DFT results

[GGA-PBEsol] Be17Nb2 in R-3m: volume = 8.7 A^3/atom
[r²SCAN] NbTiBi2O7 in C2: volume = 13.5 A^3/atom
[r²SCAN] BiP in C2/m: volume = 30.1 A^3/atom
[HSEsol] InAlP2 in Pna21: volume = 22.4 A^3/atom
[r²SCAN] lanthanum niobate in P21/c: volume = 13.8 A^3/atom; vs experimental value: LaNbO4 (C2/c): volume = 13.95 Å³/atom (diffraction)
[r²SCAN] barium metaphosphate in P-31m: volume = 11.8 A^3/atom; vs experimental value: BaP2O6 (P212121): volume = 14.08 Å³/atom (diffraction)
[r²SCAN] InTi2N in R-3m: volume = 14.3 A^3/atom
[r²SCAN] Al2AuRbTe4 in P-1: volume = 40.6 A^3/atom
[r2SCAN+rVV10] TmAsS in Pnma: volume = 19.6 A^3/atom
[r²SCAN] Cd2ZnGa3As3S3 in Pmm2: volume = 23.0 A^3/atom
[r²SCAN] Y4Ba3O9 in R3: volume = 17.0 A^3/atom
[r2SCAN+rVV10] AlBa11As9 in Iba2: volume = 33.3 A^3/atom
[r²SCAN] Hf3C2N in P-3m1: volume = 12.2 A^3/atom
[r²SCAN] NiCd in Cmmm, no spin: volume = 14.7 A^3/atom; vs experimental value: NiCd (Fd-3m): volume = 15.39 Å³/atom (diffraction)
[r²SCAN] GaYN2 in Pbca: volume = 13.1 A^3/atom
[r²SCAN] ZnLuF5 in C2/c: volume = 14.9 A^3/atom
[r²SCAN] Sn3Bi3LaSe3S9 in R3c: volume = 26.6 A^3/atom
[r²SCAN] tantalum monosulfide in P-6m2: volume = 15.3 A^3/atom
[r²SCAN] IrRuSc2 in Fm-3m: volume = 16.4 A^3/atom
[r2SCAN+D4] Ga2TeSe in P63mc: volume = 27.5 A^3/atom
[GGA-PBEsol] TbNiAl2 in Cmcm: volume = 17.4 A^3/atom
[r2SCAN+D3] Ba3C in P63/mcm: volume = 46.8 A^3/atom
[SCAN] Tl2Nb2O7 in Ima2: volume = 13.9 A^3/atom
[r²SCAN] Mo2RuAl4B2 in I-4m2: volume = 12.3 A^3/atom
[PBE0] Ti3Ca2O8 in R-3m: volume = 12.3 A^3/atom
[HSE06+D3] SnAlAuTe4 in I-4: volume = 30.7 A^3/atom
[r²SCAN] Be10Si3O16 in P-4: volume = 8.0 A^3/atom
[r2SCAN+rVV10] CdLi2Br4 in Cmmm: volume = 24.0 A^3/atom
[r²SCAN] Pt3Sc2Si2 in Pbam: volume = 16.0 A^3/atom; vs experimental value: volume = 15.87 Å³/atom (298 K, diffraction)
[r²SCAN] Cs2Ni2O3 in C2/m: volume = 24.7 A^3/atom
[r²SCAN] GaFe in P4/mmm: volume = 12.9 A^3/atom; vs experimental value: GaFe (R-3m): volume = 13.33 Å³/atom (diffraction)
[rev-vdW-DF2] InAsS3 in Cmc21: volume = 21.9 A^3/atom